Li2TaNbO6 [R3, no. 146], +0.75% (0001) biaxial strain | GGA-PBE | a-axis length 5.289 Å | unit-cell edge length c 14.42 Å | theoretical density 5.470 g/cm^3 | average nearest-neighbor distance ⟨dNN⟩ 1.967 Å | shortest Li–neighbor distance in the first coordination shell 2.160 Å | longest Li bond length in the first coordination shell 2.347 Å
Ru2CoAgAl4 [R-3m, no. 166] | GGA-PBE | a-axis length 4.249 Å | unit-cell edge length c 20.90 Å | theoretical density 7.269 g/cm^3 | average nearest-neighbor distance ⟨dNN⟩ 2.511 Å
ZrAlB4 [Pmmm, no. 47], +2% (001) biaxial strain | GGA-PBE | a-axis length 3.174 Å | lattice parameter b 3.492 Å | unit-cell edge length c 5.278 Å | theoretical density 4.582 g/cm^3 | average nearest-neighbor distance ⟨dNN⟩ 2.000 Å | shortest Zr–neighbor distance in the first coordination shell 2.494 Å
Ti3Co3Ge2Si [P-6, no. 174], -2% (0001) biaxial strain | GGA-PBEsol | a-axis length 5.914 Å | unit-cell edge length c 3.799 Å | theoretical density 7.127 g/cm^3 | average nearest-neighbor distance ⟨dNN⟩ 2.377 Å | shortest Si–neighbor distance in the first coordination shell 2.254 Å | longest Si bond length in the first coordination shell 2.558 Å
alpha-quartz-type GaAsO4 | GGA-PBEsol | a-axis length 5.005 Å | unit-cell edge length c 11.49 Å | theoretical density 4.169 g/cm^3 | average nearest-neighbor distance ⟨dNN⟩ 1.729 Å | shortest O–neighbor distance in the first coordination shell 1.706 Å | longest O bond length in the first coordination shell 1.843 Å [measured: a = 4.997, c = 11.386 Å (experimental value quoted from Cambon et al.), density 4.2 g/cm³ (hexagonal)]
PdNi3Ge4 [Pm] | GGA-PBE | a-axis length 5.504 Å | lattice parameter b 3.519 Å | unit-cell edge length c 5.980 Å | theoretical density 8.215 g/cm^3 | average nearest-neighbor distance ⟨dNN⟩ 2.396 Å | cell angle beta (conventional cell) 90.23 deg
Cd2HgS2Se [Cm] | DFT-LDA | a-axis length 13.73 Å | lattice parameter b 4.146 Å | unit-cell edge length c 5.849 Å | theoretical density 6.266 g/cm^3 | average nearest-neighbor distance ⟨dNN⟩ 2.513 Å | cell angle beta (conventional cell) 115.2 deg
covellite CuS [P63/mmc], +2.4% uniaxial strain along [0001] | GGA-PBE | a-axis length 3.798 Å | unit-cell edge length c 16.89 Å | theoretical density 4.513 g/cm^3 | average nearest-neighbor distance ⟨dNN⟩ 2.212 Å | shortest S–neighbor distance in the first coordination shell 2.125 Å | longest S bond length in the first coordination shell 2.410 Å [measured: unstrained CuS (covellite, P63/mmc): a = 3.796, c = 16.36 Å, density 4.682 g/cm³ (X-ray)]
CaGe2O5 [P-1] | GGA-PBE | a-axis length 5.520 Å | lattice parameter b 5.594 Å | unit-cell edge length c 6.985 Å | theoretical density 4.646 g/cm^3 | average nearest-neighbor distance ⟨dNN⟩ 1.861 Å | shortest O–neighbor distance in the first coordination shell 1.774 Å [measured: c = 6.862 Å (powder X-ray diffraction, on the paper's own axes); CaGe2O5 (phase not stated): density 4.86 g/cm³]
Al2PAs [P3m1, no. 156] | GGA-PBE | a-axis length 3.963 Å | unit-cell edge length c 6.513 Å | theoretical density 2.996 g/cm^3 | average nearest-neighbor distance ⟨dNN⟩ 2.412 Å | shortest As–neighbor distance in the first coordination shell 2.451 Å | longest As bond length in the first coordination shell 2.485 Å
NbSi2C3 [I-4m2, no. 119], uniaxially strained by -2% along [001] | r²SCAN | a-axis length 3.188 Å | unit-cell edge length c 13.68 Å | theoretical density 4.421 g/cm^3 | average nearest-neighbor distance ⟨dNN⟩ 1.930 Å | shortest C–neighbor distance in the first coordination shell 1.897 Å | longest C bond length in the first coordination shell 2.074 Å
Ga2AlP3 [P3m1] | r²SCAN | a-axis length 3.862 Å | unit-cell edge length c 18.91 Å | theoretical density 3.526 g/cm^3 | average nearest-neighbor distance ⟨dNN⟩ 2.363 Å
ZrRuN2 [R-3m, no. 166] | GGA-PBEsol | a-axis length 3.286 Å | unit-cell edge length c 13.26 Å | theoretical density 8.849 g/cm^3 | average nearest-neighbor distance ⟨dNN⟩ 2.173 Å | shortest Ru–neighbor distance in the first coordination shell 2.148 Å | longest Ru bond length in the first coordination shell 2.148 Å
AlB5N3P3 [C2, no. 5] | PBE+D3(BJ) | a-axis length 8.376 Å | lattice parameter b 4.820 Å | unit-cell edge length c 8.726 Å | theoretical density 2.063 g/cm^3 | average nearest-neighbor distance ⟨dNN⟩ 1.605 Å | cell angle beta (conventional cell) 99.27 deg
CoGeH3 [Cmcm, no. 63], pressure: 4 GPa | rVV10 | a-axis length 3.139 Å | lattice parameter b 12.45 Å | unit-cell edge length c 4.450 Å | theoretical density 5.141 g/cm^3 | average nearest-neighbor distance ⟨dNN⟩ 1.432 Å | average Ge-site bond length (15 nearest neighbors) 2.600 Å
HfO2 [Pca21], +1.6% biaxial strain in the (010) plane | GGA-PBEsol | a-axis length 5.288 Å | lattice parameter b 4.942 Å | unit-cell edge length c 5.101 Å | theoretical density 10.49 g/cm^3 | average nearest-neighbor distance ⟨dNN⟩ 2.055 Å | shortest O–neighbor distance in the first coordination shell 2.024 Å [measured: unstrained HfO2 (phase not stated): density 10.01 g/cm³]
Sn3Si3C4Ge2 [P3m1, no. 156], uniaxially strained by +1% along [1-100] | rev-vdW-DF2 | a-axis length 3.375 Å | unit-cell edge length c 20.71 Å | theoretical density 5.186 g/cm^3 | average nearest-neighbor distance ⟨dNN⟩ 2.086 Å | shortest C–neighbor distance in the first coordination shell 1.795 Å | longest C bond length in the first coordination shell 2.102 Å
NaCrO2 [C2/m, no. 12], -1.5% (001) biaxial strain | GGA-PBEsol | a-axis length 4.970 Å | lattice parameter b 2.936 Å | unit-cell edge length c 5.635 Å | theoretical density 4.537 g/cm^3 | average nearest-neighbor distance ⟨dNN⟩ 2.072 Å | shortest Cr–neighbor distance in the first coordination shell 1.991 Å
Mg2PrNiAu [P4/nmm, no. 129] | GGA-PBE | a-axis length 4.246 Å | unit-cell edge length c 11.80 Å
InGaN2 [P3m1, no. 156], -1% (0001) biaxial strain | GGA-PBE | a-axis length 3.364 Å | unit-cell edge length c 5.593 Å | theoretical density 6.438 g/cm^3 | average nearest-neighbor distance ⟨dNN⟩ 2.010 Å | shortest N–neighbor distance in the first coordination shell 1.943 Å | longest N bond length in the first coordination shell 2.194 Å
K3S2O [P3, no. 143], +1.6% (0001) biaxial strain | GGA-PBE | a-axis length 8.387 Å | unit-cell edge length c 5.472 Å | theoretical density 1.967 g/cm^3 | average nearest-neighbor distance ⟨dNN⟩ 2.290 Å | shortest K–neighbor distance in the first coordination shell 2.689 Å | longest K bond length in the first coordination shell 2.765 Å
MgZnO2 [P-4m2, no. 115], -1.2% (001) biaxial strain | GGA-PBE | a-axis length 3.243 Å | unit-cell edge length c 4.628 Å | theoretical density 4.152 g/cm^3 | average nearest-neighbor distance ⟨dNN⟩ 1.986 Å | shortest Zn–neighbor distance in the first coordination shell 2.003 Å | longest Zn bond length in the first coordination shell 2.003 Å
cubic perovskite RbPbBr3, pressure: 2 GPa | GGA-PBE | a-axis length 5.813 Å | theoretical density 4.501 g/cm^3 | average nearest-neighbor distance ⟨dNN⟩ 3.147 Å | shortest Rb–neighbor distance in the first coordination shell 4.110 Å | longest Rb bond length in the first coordination shell 4.110 Å | volume strain εV -8.348 %
TaW [Cmmm], -3% uniaxial strain along [010] | r²SCAN | a-axis length 3.255 Å | lattice parameter b 4.476 Å | unit-cell edge length c 4.594 Å | theoretical density 18.10 g/cm^3 | average nearest-neighbor distance ⟨dNN⟩ 2.767 Å | shortest W–neighbor distance in the first coordination shell 2.767 Å